{"formula": "ordered Mg0.4Zn0.6O", "sg": "I-4m2", "case": "+1.5% axial strain along [001] at fixed cross-section", "xc": "PBEsol", "energy relative to the unstrained cell [meV/atom]": 1.150, "uniaxial stress, positive in tension [GPa]": 2.321}
{"formula": "La3Ge2N3O4", "sg": "Immm", "xc": "optB88-vdW", "remark": "doubtful: it includes the strain energy of another functional's geometry", "formation energy [eV per atom]": -2.04}
{"formula": "ordered AlTe0.25Se0.375S0.375", "sg": "P3m1", "xc": "MACE-MPA-0+D3(BJ) (machine-learned potential)", "shear modulus (Hill average) [GPa]": 14.40, "Young's modulus (Hill average) [GPa]": 36.47, "elastic constant C11 [GPa]": 62.10, "elastic constant C12 [GPa]": 20.78, "elastic constant C13 [GPa]": 14.74, "elastic constant C33 [GPa]": 28.50}
{"formula": "TiVO4", "sg": "Cmmm", "case": "+1.6% biaxial strain in the (100) plane, other dimensions held", "xc": "PBE+U", "magnetic moment [μB per atom]": 0.17}
{"formula": "Ta3Mo3C4Si2", "sg": "P-3m1", "xc": "revPBE", "density of states within about 0.4 eV of the Fermi level [states/eV per atom]": 0.538}
{"formula": "HfNbO4 (hafnium niobium oxide)", "sg": "P-4m2", "case": "uniaxial strain ∥ [001]: +1%", "xc": "PBEsol", "volume [Å³ per atom]": 10.6}
{"formula": "YB6 (yttrium boride)", "sg": "Pm-3m", "xc": "LDA", "density of states within about 0.2 eV of the Fermi level [states/eV per atom]": 0.120}
{"formula": "CsRbSnI6 (cesium rubidium tin iodide)", "sg": "F-43m", "case": "uniaxial strain ∥ [111]: +1.5%", "xc": "PBEsol", "energy relative to the unstrained cell [meV/atom]": 0.510, "uniaxial stress, positive in tension [GPa]": 0.267}
{"formula": "Cs4P3Cl3", "sg": "Cm", "xc": "LAK", "remark": "doubtful", "hole mass (harmonic mean over directions) [m_e]": 7.443}
{"formula": "ScGe2SbTe5", "sg": "P3m1", "xc": "LDA", "calculated smallest direct gap [eV]": 0.467}
{"formula": "ScBi2FeO6 (scandium bismuth iron oxide)", "sg": "R3", "case": "(0001) biaxial strain, ε∥ = +2%, ε⊥ = 0", "xc": "PBE", "hole mass (harmonic mean over directions) [m_e]": 3.061, "largest spin moment on one atom [μB]": 3.925, "energy relative to the unstrained cell [meV/atom]": 8.203, "mean in-plane stress, positive in tension [GPa]": 4.826}
{"formula": "Sn2FeNbO6 (tin iron niobium oxide)", "sg": "P4/mmm", "case": "pressure: 3 GPa", "xc": "WC", "density of states within about 0.2 eV of the Fermi level [states/eV per atom]": 0.320, "spin polarisation near the Fermi level [%]": -47.74, "largest spin moment on one atom [μB]": 2.899}
{"formula": "HgZnSTe", "sg": "P3m1", "case": "-0.75% biaxial strain in the (0001) plane", "xc": "r2SCAN", "strain normal to the (0001) plane [%]": 0.515}
{"formula": "MgSnN2 (magnesium tin nitride)", "sg": "P3m1", "xc": "PBE", "formation energy [eV per atom]": -0.22}
{"formula": "HfTiS4", "case": "sheet, on the lattice of HfTiSe4", "xc": "LDA", "ionization energy [eV]": 6.57}
{"formula": "YScN2 (yttrium scandium nitride)", "sg": "P4/mmm", "xc": "MACE-MPA-0 (machine-learned potential)", "shear modulus (Hill average) [GPa]": 142.6, "Young's modulus (Hill average) [GPa]": 339.8, "elastic constant C11 [GPa]": 374.9, "elastic constant C12 [GPa]": 79.05, "elastic constant C13 [GPa]": 94.12, "elastic constant C33 [GPa]": 368.6}
{"formula": "ZnSnPAs", "sg": "Pmm2", "case": "+0.5% uniaxial strain along [010]", "xc": "revPBE+D3(BJ)", "volume [Å³ per atom]": 23.4}
{"formula": "W3Ag intermetallic", "sg": "R-3m", "xc": "MACE-MPA-0 (machine-learned potential)", "shear modulus (Hill average) [GPa]": 70.04, "Young's modulus (Hill average) [GPa]": 192.5, "elastic constant C11 [GPa]": 376.3, "elastic constant C12 [GPa]": 169.7, "elastic constant C13 [GPa]": 181.9, "elastic constant C33 [GPa]": 489.6}
{"formula": "r-BN", "xc": "GFN1-xTB (tight binding)", "calculated smallest direct gap [eV]": 4.038, "experiment": "BN (hexagonal layered, P63/mmc): smallest direct gap = 6.36 eV (film, 300 K, photocurrent excitation spectroscopy)"}
{"formula": "ordered ScIn0.5Ga0.5O3", "sg": "P-6m2", "xc": "PBEsol", "lattice constant a [Å]": 3.412, "lattice constant c [Å]": 11.87, "density [g/cm³]": 5.140, "mean distance to the nearest neighbour [Å]": 2.031}
{"formula": "SrCaRu2O6", "sg": "I-42m", "xc": "r2SCAN", "formation energy [eV per atom]": -2.01}
{"formula": "Ni4GeSi3", "sg": "Pm", "xc": "r2SCAN", "remark": "doubtful: it includes the strain energy of another functional's geometry", "formation energy [eV per atom]": -0.41}
{"formula": "BiAsSe2Te", "case": "sheet, +2% biaxial strain in its plane", "xc": "HSE03", "calculated band gap [eV]": 1.06}
{"formula": "Ca3Mn2FeGe6", "sg": "Immm", "xc": "PBE", "formation energy [eV per atom]": -0.29}
{"formula": "HgRuAs2", "sg": "R3m", "case": "on the lattice of PbRuAs2", "xc": "PBEsol", "density of states within about 0.2 eV of the Fermi level [states/eV per atom]": 0.851, "mean Fermi velocity [10⁵ m/s]": 3.460}
{"formula": "Ru2FeNiSi8 (ruthenium iron nickel silicide)", "sg": "R3m", "xc": "PBE", "calculated band gap [eV]": 0.00}
{"formula": "L12 Ti3Al", "sg": "Pm-3m", "xc": "PBEsol", "density of states within about 0.2 eV of the Fermi level [states/eV per atom]": 0.941, "mean Fermi velocity [10⁵ m/s]": 2.364}
{"formula": "CsAlSiO4", "sg": "Pnc2", "xc": "SevenNet-l3i5 (machine-learned potential)", "transverse speed of sound in a polycrystal [km/s]": 2.926, "elastic Debye temperature [K]": 376.3}
{"formula": "PbSrNb2O6 (lead strontium niobium oxide)", "sg": "P4/mmm", "case": "(001) biaxial strain, ε∥ = +2.4%, ε⊥ = 0", "xc": "r2SCAN", "density of states within about 0.2 eV of the Fermi level [states/eV per atom]": 0.324, "mean in-plane stress, positive in tension [GPa]": 9.531}
{"formula": "Hf2CN", "sg": "R-3m", "xc": "PBE", "resistivity times mean free path, ρλ (in the basal plane) [10⁻¹⁶ Ω m²]": 10.23, "resistivity times mean free path, ρλ (along c) [10⁻¹⁶ Ω m²]": 10.93}
{"formula": "HfZnO3 (hafnium zinc oxide)", "sg": "R32", "case": "uniaxial strain ∥ [0001]: +2.25%", "xc": "HSE06", "calculated smallest direct gap [eV]": 5.427}
{"formula": "TaPbS2 (tantalum lead sulfide)", "sg": "P63/mmc", "xc": "SCAN", "calculated band gap [eV]": 0.00, "experiment": "band gap = 0 eV (a metal, no gap)"}